Computed values

strontium niobium oxide (Sr2Nb5O9) (P4/mmm) by r²SCAN -> modulus of elasticity in shear 109 GPa, Young modulus 277 GPa
mercury molybdenum oxide (Hg2Mo2O7) (P2/c) by r²SCAN -> modulus of elasticity in shear 26 GPa, Young modulus 68 GPa
CdS (P6222) by r²SCAN -> calculated E_gap 1.07 eV [measured: CdS (phase not stated): band gap = 2.3 eV (Pt-loaded photocatalyst)]
double perovskite Ba2MgWO6 by r2SCAN+U -> net magnetization 0.00 μ_B/atom
RhPt (R-3m), (0001) surface by r²SCAN -> γ_surf 1.98 J/m²
Ba2GeSi3O10 (P2_1), (001) surface plane by band alignment in G0W0 (on r2SCAN's bands) (remark: from the mean of two faces 1.9 eV apart; a learned potential puts a cut that couldn't be used 0.61 J/m² lower) -> IP (G0W0, most stable surface) 8.61 eV, G0W0 electron affinity of the most stable surface 1.07 eV
bismuth cadmium oxide (Bi3Cd5O12) (R-3), (40-41) surface plane by r²SCAN -> WF 5.86 eV
delta-Ni2Al3, (01-11) surface plane, non-spin-polarized by r²SCAN -> γ_surf 1.84 J/m²
Al4Sb3As (P-43m) by r²SCAN -> electronic contribution to the dielectric constant from r2SCAN 9.79
strontium hafnium selenide (SrHf4Se8) (R-3m) by r²SCAN -> atomic volume 27.9 Å3/atom
radium niobium oxide (RaNb2O6) (P2_1/c) by r²SCAN -> calculated E_gap 3.14 eV
Bi2GeO5 (Cmc2_1) by r2SCAN+rVV10 -> volumetric mass density 8.26 g/cc, signed distance to the hull of all other phases (positive above) -1 meV/atom, atomization energy per atom 4.52 eV per atom
K6PdGe2 (R-3m) by r²SCAN -> net magnetization 0.00 μ_B/atom
Tm3InN (Pm-3m) by r²SCAN -> atomic volume 20.8 Å3/atom [measured: volume = 20.87 Å³/atom (diffraction)]
cadmium uranium oxide (Cd2UO5) (C2/c), neutral missing oxygen atom (v_O) by r²SCAN -> change in total supercell magnetisation on introducing a vacancy 2 Bohr magnetons
AgInS2 (P3m1) by r²SCAN -> calculated minimum direct band gap 1.48 eV [measured: AgInS2 (chalcopyrite, I-42d): band gap = 1.9 eV]